Task: estimate the LDA result for NbMn2 Laves phase.
Answer: energy of formation -0.14 eV per atom
In experiments on NbMn2 (P63/mmc), the formation enthalpy is -45.2 kJ/mol (at 298 K, by drop calorimetry).

Q: What does r2SCAN+D3 give for monoclinic KBaB5O9 [#14]?
A: The energy of formation is -2.76 eV per atom.

Q: What does PBE+D3 give for triclinic Ag6Mo10O33 [#2]?
A: The energy of formation is -1.57 eV per atom.

Q: What does PBE+U give for monoclinic CrF2 [#14]?
A: The energy of formation is -2.85 eV per atom.
Experiment gives CrF2 (P21/c) a formation enthalpy of -181 kcal/mol, or -2.616 eV/atom (single crystal, 298 K).